Calculated properties

[HSE06 hybrid DFT] intermetallic MoIrNi in P21/m, -1% (001) biaxial strain: electronic density of states near the Fermi level (within about 0.2 eV) = 0.540 states/eV per atom, E_strained − E_unstrained = 3.878 meV/atom, half-trace of the in-plane stress tensor (compression negative) = -4.560 GPa
[MACE-MPA-0+D3(BJ) (machine-learned potential)] magnesium zinc oxide MgZn2O3 in P3m1: V/N = 12.1 Å^3/atom
[rev-vdW-DF2] tantalum platinum sulfide TaPtS4 in P2/m: electronic density of states near the Fermi level (within about 0.2 eV) = 0.557 states/eV per atom
[r2SCAN+rVV10] Al3Ga3S6TeSe2 in Cm, +3% biaxial strain in the (001) plane, other dimensions held: electron band mass = 0.29 m₀
[r2SCAN meta-GGA] Au2ZnGeS2Se2 in Fmm2: computed electronic band gap = 0.00 eV
[HSE06 hybrid DFT] barium scandium bismuth oxide Ba2ScBiO6 in R-3, in the Pb2ScBiO6 lattice (remark: doubtful): harmonic average of the effective mass of holes over crystal directions = 1.230 m₀
[SevenNet-l3i5 (machine-learned potential)] ordered Sn0.5Ge0.5S in P4/mmm: bulk modulus B0 = 60 GPa
[MS0] intermetallic NbCo2 in P63/mmc, ε_[0001] = -1.5%, uniaxial: electronic density of states near the Fermi level (within about 0.4 eV) = 1.013 states/eV per atom, spin polarization near EF = 10.37 %, largest local magnetic moment (spin contribution) = 1.382 μ_B
[PET-OMat-S (machine-learned potential)] Zn2SbTi3O8 in R-3m: G_Hill = 56.86 GPa, Hill-averaged Young's modulus = 148.7 GPa, elastic constant C11 = 182.7 GPa, elastic constant C12 = 80.94 GPa, elastic constant C13 = 96.56 GPa, elastic constant C33 = 271.9 GPa
[DFT-LDA] CuBr2 in Pa-3 (remark: doubtful): V/N = 20.0 Å^3/atom; vs measured: CuBr2 (C2/m): volume = 25.58 Å³/atom (293 K, diffraction)
[HSE06 hybrid DFT] Sc2Zr3Co2 in C2/m, at 4.5 GPa: electronic density of states near the Fermi level (within about 0.2 eV) = 0.809 states/eV per atom
[MS-PBEl] intermetallic Mg3HfTi2Pt6 in Cmmm: electronic density of states near the Fermi level (within about 0.4 eV) = 0.420 states/eV per atom, spin polarization near EF = 16.72 %, largest local magnetic moment (spin contribution) = 0.615 μ_B
[PBEsol+DMFT] BaVMnP2 in I-4m2: computed electronic band gap = 0.00 eV
[r2SCAN meta-GGA] ScBN2 in C2/m, ε_[100] = +2%, uniaxial: electronic density of states near the Fermi level (within about 0.2 eV) = 0.072 states/eV per atom, E_strained − E_unstrained = 4.036 meV/atom, tension-positive uniaxial stress = 6.924 GPa
[PBEsol+D3(BJ)] Ga4NP3 in P3m1, +2% uniaxial strain along [1-100]: computed electronic band gap = 0.00 eV
[DFT-LDA] intermetallic IrNiAg3Pt2 in Cm (remark: doubtful: it includes the strain energy of another functional's geometry): ΔHf = 0.26 eV/atom
[GGA-PBEsol] intermetallic Fe5RuPd4 in Cmmm, -1% (100) biaxial strain: a-axis length = 3.803 Å, cell parameter along the b axis = 18.58 Å, c lattice constant = 3.631 Å, D_calc = 10.44 g/cc, average nearest-neighbour interatomic distance = 2.583 Å, shortest Fe–X distance (X in the first shell) = 2.548 Å
[r2SCAN meta-GGA] Ca2Zr2N5 in P4/mmm: bulk modulus B0 = 122 GPa
[MACE-MPA-0 (machine-learned potential)] ordered Hg0.25Zn0.75S0.25Te0.75 in R3m: ΔHf = -0.41 eV/atom
[DFT-LDA] cadmium tin telluride CdSnTe2 in P4/mmm: electronic density of states near the Fermi level (within about 0.2 eV) = 0.243 states/eV per atom, mean carrier speed at the Fermi energy = 6.382 10⁵ m/s
[r2SCAN meta-GGA] K2NaSmCl6 in Fm-3m: V/N = 30.4 Å^3/atom
[LAK] intermetallic CoPt in R-3m, at 10 GPa: net magnetic moment μ = 1.12 μB/atom; vs measured: CoPt (L1_0, P4/mmm) at ambient pressure: saturation moment per atom = 0.95 μB (sample only partially ordered, neutron diffraction)
[HSE06 hybrid DFT] intermetallic VZnGa in P63/mmc, at 1.5 GPa: computed electronic band gap = 0.00 eV
[HSE06 hybrid DFT] ordered Mg0.5Hg0.5S0.25Se0.75 in R3m, ε_[1-100] = +1.5%, uniaxial: a-axis length = 4.286 Å, c lattice constant = 41.31 Å, D_calc = 5.510 g/cc, average nearest-neighbour interatomic distance = 2.569 Å, shortest Se–X distance (X in the first shell) = 2.579 Å, longest Se bond length in the first coordination shell = 2.674 Å
[TM] ZnRhCl6 in R-3: electronic density of states near the Fermi level (within about 0.2 eV) = 0.705 states/eV per atom
[GW (G0W0 from r2SCAN)] C12H24N2S2 in P-1, at 3 GPa: computed electronic band gap = 4.14 eV
[r2SCAN meta-GGA] Cu4Al in P213: V/N = 12.2 Å^3/atom
[r2SCAN meta-GGA] cesium gold copper telluride Cs2AuCuTe2 in C2/m (remark: doubtful): harmonic average of the effective mass of holes over crystal directions = 0.453 m₀
[rev-vdW-DF2] InBNSb in P3m1: V/N = 17.7 Å^3/atom
[r2SCAN meta-GGA] B5PAs3Sb in R3m: V/N = 14.2 Å^3/atom
[GGA-PBEsol] magnesium telluride (MgTe) in F-43m, ε_[111] = -3%, uniaxial: median optical transition energy = 4.870 eV, E_strained − E_unstrained = 4.085 meV/atom, tension-positive uniaxial stress = -1.234 GPa
[r2SCAN+D3(BJ)] InSbSeTe2 in R3m, at 2 GPa (remark: doubtful: the gap is so narrow that the bands may be crossed or inverted): computed electronic band gap = 0.14 eV